Comparing methods with experiment: highest zone-center phonon (calculated without LO-TO splitting)

stishovite (SiO2) (P42/mnm). Experiment gives 967 cm⁻¹ (rutile (stishovite), Raman scattering) and 966.2 cm⁻¹ (Raman). Calculations give 925.9 cm⁻¹ with DFT (PBEsol), 911.3 cm⁻¹ with PET-OMAD-S (machine-learned potential), 965 cm⁻¹ with hybrid DFT (HSE06), 905.3 cm⁻¹ with DFT (PBE), 957.4 cm⁻¹ with DFT (r2SCAN) and 943.6 cm⁻¹ with DFT (LDA).

cubic SrTiO3 (Pm-3m). Experiment gives 546 cm⁻¹ (cubic perovskite, earlier experimental reports) and 546.1 cm⁻¹ (cubic perovskite, single crystal, 300 K, FTIR reflectivity). Calculations give 520.5 cm⁻¹ with MACE-MPA-0+D3(BJ) (machine-learned potential), 497 cm⁻¹ with BLYP, 508.2 cm⁻¹ with rev-vdW-DF2, 498.5 cm⁻¹ with SevenNet-0 (machine-learned potential), 536 cm⁻¹ with hybrid DFT (HSE06), 521 cm⁻¹ with rVV10, 509 cm⁻¹ with DFT (PBE) and 536 cm⁻¹ with DFT (r2SCAN).

Er2Mn2O7 pyrochlore. Measurements give 596 cm⁻¹ (powder, Raman). Calculations give 718 cm⁻¹ with r2SCAN+U.

VS2 (P-3m1). Measurements give 390 cm⁻¹ (powder, 5 K, far-infrared absorption in a CsI pellet). Calculations give 441.4 cm⁻¹ with vdW-DF-C09, 449.7 cm⁻¹ with PBE+D3(BJ), 449 cm⁻¹ with r2SCAN+rVV10, 414.4 cm⁻¹ with rVV10, 430.3 cm⁻¹ with rev-vdW-DF2, 437.8 cm⁻¹ with vdW-DF-cx and 450.5 cm⁻¹ with DFT (LDA).

beta-InSe. In the lab it is 227 cm⁻¹ (micro-Raman at room temperature) and 226.7 cm⁻¹ (single crystal, Raman). Calculations give 228.4 cm⁻¹ with r2SCAN+D3(BJ), 229.8 cm⁻¹ with PET-OMAD-S+D3(BJ) (machine-learned potential), 231.4 cm⁻¹ with PBEsol+D3, 214.8 cm⁻¹ with SevenNet-l3i5+D3(BJ) (machine-learned potential), 230.7 cm⁻¹ with DFT (LDA), 226.4 cm⁻¹ with PBE+D4, 215.4 cm⁻¹ with optB88-vdW and 227.7 cm⁻¹ with r2SCAN+D3(BJ)-ATM.

graphite (C) (P63/mmc). Experiment gives 1587 cm⁻¹ (graphite, single crystal, E1u mode, infrared-active) and 1588 cm⁻¹ (graphite, E2u intralayer mode, IR active, infrared reflectance). Calculations give 1582 cm⁻¹ with vdW-DF3-opt1, 1598 cm⁻¹ with vdW-DF-cx, 1498 cm⁻¹ with vdW-DF, 1610 cm⁻¹ with DFT (LDA), 1575 cm⁻¹ with optB88-vdW, 1566 cm⁻¹ with rev-vdW-DF2, 1602 cm⁻¹ with r2SCAN+rVV10 and 1505 cm⁻¹ with GFN1-xTB (tight binding).

LaOS (Cmce). Measurements give 498 cm⁻¹ (powder, Raman). Calculations give 502.9 cm⁻¹ with DFT (r2SCAN), 468.1 cm⁻¹ with MACE-MPA-0 (machine-learned potential) and 501.9 cm⁻¹ with DFT (PBEsol).

xenotime HoPO4. Measurements give 1057 cm⁻¹ (Raman). Calculations give 1062 cm⁻¹ with DFT (r2SCAN), 1069 cm⁻¹ with r2SCAN+D3, 1077 cm⁻¹ with hybrid DFT (HSE06), 1042 cm⁻¹ with DFT (PBEsol), 1077 cm⁻¹ with PBE0, 990 cm⁻¹ with BLYP, 1054 cm⁻¹ with MS2 and 1014 cm⁻¹ with DFT (PBE).